crystal; space group; case; functional; remark; calculated band gap E_g [eV]; observed
La2Pd6B; R-3m; -; HSE06; -; 0.00; -
NiSeO3; Pnma, no. 62; -; HISS; not the ground state; 5.16; -
Fe5Pt4Pd; P4/mmm, no. 123; -; LDA; -; 0.00; -
SrB2C2; P4/mbm; (100) surface, 8.1 Å film; HSEsol+SOC; -; 1.33; -
LaYO3; R-3, no. 148; -; LDA; -; 3.91; -
HfTi2Al2; P4/mbm, no. 127; (100)-oriented surface, thickness t = 14.7 Å; r2SCAN+SOC; -; 0.00; -
Ag2CdSiS3Se; Cm, no. 8; (010)-oriented surface, thickness t = 11.7 Å; HISS+SOC; -; 2.76; -
CaNbB4; P6/mmm, no. 191; (11-20)-oriented surface, thickness t = 9.3 Å; HSE06; -; 0.00; -
MgZnIn2Si2N6; P1, no. 1; -; DD-r2SCANH; -; 3.55; -
PtAu; P6_3/mmc, no. 194; (10-10)-oriented surface, thickness t = 7.3 Å; HISS; -; 0.00; bulk Au0.5Pt0.5 (alloy): band gap 0 eV (metallic, no gap)
Zr3MoZn2; Cmmm, no. 65; -; HSE06; -; 0.00; -
Cs2PdTe2; Immm, no. 71; (100)-oriented surface, thickness t = 8.1 Å; PBEsol; -; 0.21; -
Sr2P; R-3m, no. 166; (11-20)-oriented surface, thickness t = 8.9 Å; HSE06; doubtful: the gap is so narrow that the bands may be crossed or inverted; 0.10; -
WSTe; R3m, no. 160; -; r2SCAN+rVV10+SOC; -; 0.33; -
CaZnOS; P6_3mc, no. 186; (11-20)-oriented surface, thickness t = 9.3 Å; HSE06; -; 3.94; bulk CaZnOS (P63mc): band gap 4.27 eV (powder, diffuse reflectance)
LaPb; I41/amd; (001) surface, 11.0 Å film; HSE12; -; 0.00; -
Ti2Ru; Cmcm, no. 63; (010)-oriented surface, thickness t = 13.2 Å; HISS; -; 0.00; -
Mo3InS3; P6_3/m, no. 176; (0001)-oriented surface, thickness t = 6.6 Å; r2SCAN+SOC; -; 0.00; -
Pd2AgSb; Fm-3m, no. 225; (110)-oriented surface, thickness t = 9.1 Å; HSE06; -; 0.00; -
Sc2InN; P6_3/mmc, no. 194; -; HSE06; -; 0.00; -
CaSb2F12; C2, no. 5; -; HSE06+D3(BJ); -; 7.28; -
Na2AgPO4; I-42m; (100) surface, 12.1 Å film; HSE06; -; 2.19; -
La3Co3Bi; P6_3/m, no. 176; (0001)-oriented surface, thickness t = 4.2 Å; r2SCAN; -; 0.00; -
Ti2VGe6; C222, no. 21; (001)-oriented surface, thickness t = 13.4 Å; HSE06; -; 0.00; -